V₁₀InGa (C2/m, monoclinic), -1% biaxial strain in the (100) plane
functional: PET-OMAD-S (machine-learned potential)
remark: without LO-TO splitting
top zone-centre optical mode: 321 cm⁻¹

Mn2Fe3 (C2/m)
functional: hybrid DFT (HSE06)
remark: doubtful; without LO-TO splitting
top zone-centre optical mode: 247 cm⁻¹

TaAu₂ (I4/mmm, tetragonal)
functional: DFT-PBEsol
remark: without LO-TO splitting
top zone-centre optical mode: 151 cm⁻¹

VPd (Pmma, orthorhombic), +0.75% uniaxial strain along [100]
functional: DFT-PBEsol
remark: without LO-TO splitting
top zone-centre optical mode: 246 cm⁻¹

Nb₂Ni (I4/mcm, tetragonal)
functional: DFT-PBEsol
remark: without LO-TO splitting
top zone-centre optical mode: 318 cm⁻¹

Cd2Pb2SeTe3 (R3m)
functional: DFT (LDA)
remark: without LO-TO splitting
top zone-centre optical mode: 179 cm⁻¹

tellurium (R3̄, rhombohedral)
functional: hybrid DFT (HSE06)
remark: without LO-TO splitting
top zone-centre optical mode: 160 cm⁻¹
observed: Te (crystalline tellurium, P3121): highest zone-centre phonon = 142 cm⁻¹ (Raman scattering)

Hf₂V₃Pt (R3̄m, rhombohedral), -1.5% uniaxial strain along [0001]
functional: hybrid DFT (HSE06)
remark: without LO-TO splitting
top zone-centre optical mode: 333 cm⁻¹

MgPb₃Se₃Te (R3m, rhombohedral)
functional: GFN1-xTB (tight binding)
remark: without LO-TO splitting
top zone-centre optical mode: 249 cm⁻¹

Hf₃Se₄Te₂ (P3̄m1, trigonal)
functional: rVV10
remark: without LO-TO splitting
top zone-centre optical mode: 208 cm⁻¹

KSnFI₂ (P2₁/m, monoclinic), +1.5% biaxial strain in the (001) plane
functional: rVV10
remark: without LO-TO splitting
top zone-centre optical mode: 369 cm⁻¹

SrSn5Te6 (C2/m)
functional: DFT-PBEsol
remark: without LO-TO splitting
top zone-centre optical mode: 131 cm⁻¹

Mo₂NiRh (Cmmm, orthorhombic)
functional: PET-OMat-S (machine-learned potential)
remark: without LO-TO splitting
top zone-centre optical mode: 233 cm⁻¹

AgTlI₄ (I4̄, tetragonal), at 3 GPa
functional: r2SCAN+D3(BJ)-ATM
remark: without LO-TO splitting
top zone-centre optical mode: 153 cm⁻¹

Zr₆CdAg (Pm3̄, cubic)
functional: MACE-MPA-0 (machine-learned potential)
remark: without LO-TO splitting
top zone-centre optical mode: 158 cm⁻¹

BaMgAg₂Si (I4̄m2, tetragonal)
functional: PET-MAD-S 1.6 (machine-learned potential)
remark: without LO-TO splitting
top zone-centre optical mode: 224 cm⁻¹